Calculated properties

Within DFT-PBEsol, rhombohedral AlInGa2O6 (space group R3) (on the lattice of ScInGa2O6) is found to have a theoretical minimum vertical band gap of 2.087 eV.

monoclinic Y6AlN7 (space group C2/m) was studied in DFT-PBE, where its harmonic average of the effective mass of holes over crystal directions equals 0.396 m0, its Hill-averaged shear modulus GH equals 104.6 GPa, its Hill Young's modulus EH equals 257.0 GPa, its Poisson's ratio (Voigt–Reuss–Hill average) equals 0.229 and its longitudinal sound velocity vl (polycrystalline) equals 7.308 km s⁻¹.

monoclinic LiFeP2O7 (lithium iron(III) pyrophosphate) (space group P21) (-1% uniaxial strain along [001]) was studied in DFT-PBE (remark: not the ground state), where its magnetization M equals 0.45 Bohr magnetons per atom.

monoclinic ZrTi3O8 (space group Cm) was studied in DFT-PBE, where its lattice constant a equals 12.59 Å, its length of lattice vector b equals 3.828 Å, its c-axis lattice parameter equals 6.737 Å, its ρ_calc equals 3.882 g cm⁻³, its mean nearest-neighbour distance equals 1.892 Å and its angle between the a and c axes of the conventional cell equals 107.0 degrees.

Within AM05, orthorhombic NaBCl4 (space group Cmcm) (remark: doubtful: it includes the strain energy of another functional's geometry) is found to have a heat of formation of -1.22 eV atom⁻¹.

As measured, NbO2 (I41/a) has a volume of 11.68 Å³/atom (diffraction). Within vdW-DF2, monoclinic NbO2 (niobium dioxide) (space group C2/m) is found to have a V/N of 14.5 Å^3/atom.

Within vdW-DF, rhombohedral Sn3PtS8 (space group R-3m) is found to have a harmonic average of the effective mass of holes over crystal directions of 1.853 m0.

Experimentally, SiC (P63mc) has a volume of 10.34 Å³/atom (diffraction). wurtzite silicon carbide was studied in WC, where its V/N equals 10.4 Å^3/atom.